First-principles data

PBE+D3(BJ) gives CdZn5S6 [No. 38] a V/N of 22.8 Å³ per atom.
PBE predicts that CuZnSSe [No. 156] has a V/N of 20.6 Å³ per atom.
PBE gives LiNi6P4 [No. 187] a V/N of 11.9 Å³ per atom.
LDA gives InGaAs2 [No. 156] a V/N of 24.9 Å³ per atom.
SevenNet-l3i5 (machine-learned potential) gives BaSrZr2O6 [No. 38] (input structure: Amm2 (No. 38)) a V/N of 15.1 Å³ per atom.
Experimentally, MgTe (P63mc) at ambient pressure has a volume of 33.00 Å³/atom (diffraction). PBE gives wurtzite MgTe (pressurized to 3 GPa) a V/N of 32.0 Å³ per atom.
As measured, SrIn2S4 (Fddd) has a volume of 25.66 Å³/atom (diffraction). PBE gives SrIn2S4 [No. 66] a V/N of 26.8 Å³ per atom.
PBE predicts that SrY2Si2 [No. 99] has a V/N of 36.8 Å³ per atom.
PBE+D3(BJ) gives MgSn5O6 [No. 99] a V/N of 17.3 Å³ per atom.
r²SCAN gives BaSnHf2O6 [No. 25] (ε_biax = -0.8% in the (001) plane) a V/N of 14.2 Å³ per atom.
PBEsol predicts that In4Ga2N3As3 [Cm] has a V/N of 19.4 Å³ per atom.
Experimentally, unstrained BiSbO4 (C2/c) has a volume of 12.86 Å³/atom (293 K, diffraction). LDA gives BiSbO4 [Cmmm] (+0.8% biaxial strain in the (001) plane) a V/N of 14.4 Å³ per atom.
rev-vdW-DF2 gives Ti2OTeCl2 [No. 25] a V/N of 20.5 Å³ per atom.
In experiments on HfNi2 (Fd-3m), the volume is 13.72 Å³/atom (diffraction). PW91 predicts that C15 HfNi2 has a V/N of 13.9 Å³ per atom.
SevenNet-l3i5 (machine-learned potential) gives AlIn2GaAs4 [P-42m] (+1.6% uniaxial strain along [001]) a V/N of 26.8 Å³ per atom.
PET-OMat-S (machine-learned potential) predicts that PbCdTe2 [R-3m] (+0.75% biaxial strain in the (0001) plane) has a V/N of 32.3 Å³ per atom.